First-principles data

SCAN+rVV10 predicts that MgHg2Be2S5 (magnesium mercury beryllium sulfide) in Imm2 has a mean atomic volume of 19.9 Å3/atom.

PET-OMAD-S (machine-learned potential) predicts that BaBeAsH in P3m1 has a mean atomic volume of 17.9 Å3/atom.

mBEEF gives RuAl2 in Fddd (-0.75% uniaxial strain along [010]) a mean atomic volume of 13.5 Å3/atom.

r2SCAN+rVV10 gives CuNiO2 in C2/m (+0.5% biaxial strain in the (001) plane) (remark: doubtful) a mean atomic volume of 9.5 Å3/atom.

DFT (r2SCAN) predicts that Cu2MgSiS3Se in Cm has a mean atomic volume of 19.4 Å3/atom.

hybrid DFT (HSE06) predicts that the Ti-Ni-Cu compound TiNiCu2 in P4/nmm has a mean atomic volume of 12.6 Å3/atom.

DFT (r2SCAN) predicts that Hg2Cd4S3TeSe2 in Cm ((001)-plane biaxial strain: -1.2%) has a mean atomic volume of 27.9 Å3/atom.

Experiment gives unstrained SiC (6-layer polytype, P63mc) a volume of 10.36 Å³/atom (diffraction). DFT-PBEsol gives 6H-carborundum ((0001)-plane biaxial strain: +0.8%) a mean atomic volume of 10.5 Å3/atom.

rVV10 gives InGaTe2 in P3m1 a mean atomic volume of 34.2 Å3/atom.

DFT-PBEsol predicts that ordered Mg0.2Zn0.8Se0.6Te0.4 in R3m ((0001)-plane biaxial strain: +1%) has a mean atomic volume of 25.7 Å3/atom.

PET-OMat-S (machine-learned potential) predicts that In2BAl2Sb5 in Imm2 has a mean atomic volume of 29.8 Å3/atom.

PET-OMAD-S (machine-learned potential) gives ordered ZnS0.75Te0.25 in R3m a mean atomic volume of 21.3 Å3/atom.